Compound, Space group, Case, Functional, Cell volume per atom [Å³ per atom], measured
calcium copper nickel oxide (Ca2CuNiO6), No. 123, -, PBEsol, 10.4, -
potassium gold sulfide (K4Au6S5), No. 157, -, PET-OMat-S (machine-learned potential), 30.4, K4Au6S5 (P-62c): volume 26.39 Å³/atom (diffraction)
ordered GeHf0.5Ti0.5O3, No. 123, -, MACE-MPA-0 (machine-learned potential), 12.9, -
NaTl-type LiCd, No. 227, -, MACE-MPA-0 (machine-learned potential), 19.2, -
B2 LiMg, Pm-3m, at 6 GPa, revPBE, 17.5, -
Ti4SiC, Imma, -, PET-OMAD-S (machine-learned potential), 15.1, -
RbYOTe, Pmm2, -1.5% biaxial strain in the (001) plane, PBEsol, 32.3, -
intermetallic LiIn, No. 166, -, MACE-MPA-0 (machine-learned potential), 21.7, LiIn (Fd-3m): volume 19.53 Å³/atom (diffraction)
TiNbN2, P4/mmm, -, r2SCAN, 10.2, -
Ba3CdF8, Pm, -1.2% uniaxial strain along [100], PBEsol, 16.4, -
tungsten sulfide (WS2), No. 194, biaxially strained by +2.4% in the (0001) plane, PET-MAD-S 1.6+D3(BJ) (machine-learned potential), 18.7, unstrained WS2 (P63/mmc): volume 17.68 Å³/atom (diffraction)
zirconium oxide (ZrO2), No. 12, -, SevenNet-0 (machine-learned potential), 15.4, ZrO2 (P21/c): volume 11.72 Å³/atom (diffraction)
barium zinc sulfide (Ba2ZnS3), No. 62, biaxially strained by -1% in the (001) plane, PET-OMat-S (machine-learned potential), 27.2, unstrained Ba2ZnS3 (Pnma): volume 26.74 Å³/atom (diffraction)
EuPbSeTe, No. 160, biaxially strained by +1.5% in the (0001) plane, PBEsol, 31.1, -
ordered PbHf0.5Ti0.5O3, No. 107, biaxially strained by +2% in the (100) plane, PET-OMAD-S+D3(BJ) (machine-learned potential), 13.1, -
intermetallic Co2CuAl3, No. 12, biaxially strained by -2.4% in the (001) plane, PBE, 12.4, -